r²SCAN+rVV10 gives Na3AsS3 (P213) an average volume per atom of 21.6 A^3/atom. In the lab, Na3AsS3 (P213) shows a volume of 22.45 Å³/atom (diffraction). r²SCAN+rVV10 gives RbTl2Cr3O12 (P-3) an average volume per atom of 15.4 A^3/atom. r²SCAN predicts that orthorhombic ordered Na₀.₅Li₀.₅BaSb (No. 31) has an average volume per atom of 33.0 A^3/atom. DFT-LDA gives rhombohedral Nb₂OsIrSn₂ (No. 160) an average volume per atom of 19.3 A^3/atom. r²SCAN+D4 gives tetragonal zircon BiVO4 (I41/amd) an average volume per atom of 14.2 A^3/atom. Measurements on it find a volume of 14.63 Å³/atom (diffraction). r²SCAN predicts that tetragonal Ca₂ZnMoN₄ (No. 82) has an average volume per atom of 14.9 A^3/atom. r²SCAN gives orthorhombic InSiP₂N₅ (No. 19) an average volume per atom of 11.7 A^3/atom. r²SCAN+rVV10 predicts that InP3 (R-3m) has an average volume per atom of 20.0 A^3/atom. Measurements on InP3 (R-3m) find a volume of 19.79 Å³/atom (diffraction). r²SCAN predicts that KNb3O7 (Pmmm) has an average volume per atom of 12.2 A^3/atom. r²SCAN gives trigonal Na₂HfF₆ (No. 150) an average volume per atom of 14.6 A^3/atom. r²SCAN+rVV10 predicts that Na3PO4 (I-42m) has an average volume per atom of 13.3 A^3/atom. r²SCAN predicts that rhombohedral Hf₃B₂N₂ (No. 160) has an average volume per atom of 11.0 A^3/atom.